DFT results

[DFT-PBEsol] Cs3K2AuAs2 (11-20) surface (R-3m), 6.0 Å thin film: ionization energy = 1.5 eV
[hybrid DFT (HSE06)] YZn2Al2 (Fmmm): volume = 18 Å³ per atom
[TM] MgRu6As4 (P-6m2): density of states within about 0.4 eV of the Fermi level = 0.644 states/eV per atom
[SCAN+rVV10] NbVW2 (F-43m), iron-for-tungsten substitution (next to 4 V and 4 W), 6.25% Fe doping: density of states within about 0.4 eV of the Fermi level = 0.740 states/eV per atom
[hybrid DFT (HSE06)] Hf3Zr3PdSb2 (P31m), neutral hafnium-on-zirconium antisite defect, calculated in a cell of 27 atoms: density of states within about 0.4 eV of the Fermi level = 0.465 states/eV per atom
[hybrid DFT (HSE06)] TbPt2In (P63/mmc): density of states within about 0.2 eV of the Fermi level = 0.436 states/eV per atom, spin polarisation near the Fermi level = 5.53 %, largest spin moment on one atom = 6.073 μB
[SevenNet-0 (machine-learned potential)] Hf4Zr3CN6 (Cm), oxygen-for-nitrogen substitution (site 6 of 6), sublattice concentration 1/18: substitution energy = -1.1 eV
[hybrid DFT (HSE06)] Mo5Pt4 (I4/mmm) (remark: doubtful: it includes the strain energy of another functional's geometry): formation energy = -0.2 eV per atom
[DFT-PBEsol] Ta5Mo2 (R-3m), zirconium-for-tantalum substitution (next to 4 Mo and 10 Ta), 5% Zr doping: density of states within about 0.4 eV of the Fermi level = 0.973 states/eV per atom
[DD-r²SCANH] WMoS2Se2 (P3m1): calculated widest gap near the Fermi level = 1.311 eV, calculated gap between filled and empty levels = 1.311 eV; vs expt.: WMoS2Se2 (alloy, P63/mmc): optical gap 1.74 eV (nanostructure, UV-Vis absorbance)
[DFT-PBEsol] TiTaIr2Co4 (Pmm2), neutral tantalum-on-iridium antisite defect (next to 6 Co, 2 Ir, 2 Ta and 2 Ti), 32-atom cell, chemical potentials of the pure elements: formation energy = 1.0 eV
[DFT (r2SCAN)] HoSF (P4/nmm), (100) surface, 5.6 Å film (remark: doubtful: the cell isn't fully relaxed): magnetic moment = 1.3 μB per atom
[DFT (r2SCAN)] Zn2PAs3 (Cmc21): density = 4.964 g/cm³, mean distance to the nearest neighbour = 2.344 Å, lattice constant a = 11.77 Å, lattice constant b = 6.792 Å, lattice constant c = 6.468 Å, mean distance from As to its 4 nearest neighbours = 2.412 Å
[HSE06+D3(BJ)] Ta2NiS4 (P-3m1): density of states within about 0.2 eV of the Fermi level = 0.186 states/eV per atom, spin polarisation near the Fermi level = -30.83 %, largest spin moment on one atom = 1.258 μB
[DFT (r2SCAN)] ScZr4Se8 (R-3m), neutral interstitial carbon, 26-atom cell, chemical potentials of the pure elements: formation energy = 2.2 eV
[DFT-PBEsol] Zr3Ta5C8 (C2/m), neutral carbon vacancy (site 3 of 4), 48-atom cell, chemical potentials of the pure elements: formation energy = 0.4 eV
[hybrid DFT (HSE06)] YPtAg2 (100) surface (I4/mmm), 8.0 Å thin film: work function = 3.8 eV
[DFT-PBEsol] Ca2Ag5Zn2 (P4/mmm), neutral native calcium interstitial, 36-atom cell, chemical potentials of the pure elements: formation energy = 1.4 eV
[r²SCAN+D3(BJ)-ATM+SOC] La2Zn3Ge (Pmm2), silver-for-zinc substitution (next to 2 Ge and 1 Zn), sublattice concentration 1/12 (remark: doubtful: it includes the strain energy of another functional's geometry): substitution energy = 0.3 eV
[hybrid DFT (HSE06)] Ta2NbWC2 (P3m1), neutral Nb-on-W antisite, 24-atom cell, from the pure elements (remark: doubtful: it includes the strain energy of another functional's geometry): formation energy = -1.0 eV
[hybrid DFT (HSE06)] Sc4Ru3Si (110) surface (P4/mmm), 6.9 Å thin film: calculated band gap = 0.0 eV
[DFT (r2SCAN)] PdAgO3 (Cmmm), carbon-for-oxygen substitution (3-fold site), sublattice concentration 1/18: lattice constant a = 7.243 Å, lattice constant b = 10.42 Å, lattice constant c = 3.121 Å, mean distance from the doped site to its 3 nearest neighbours = 1.993 Å, change in volume per atom = 0.044 %
[PBEsol+DMFT] TlFeBr3 (010) surface (Pnma), 3.8 Å thin film: largest lasting moment of a d shell in the paramagnet = 3.835 μB, largest instantaneous moment of a d shell = 3.858 μB
[DFT (r2SCAN)] AuInSn (F-43m), (110) surface, 11.7 Å film: surface energy = 0.6 J/m²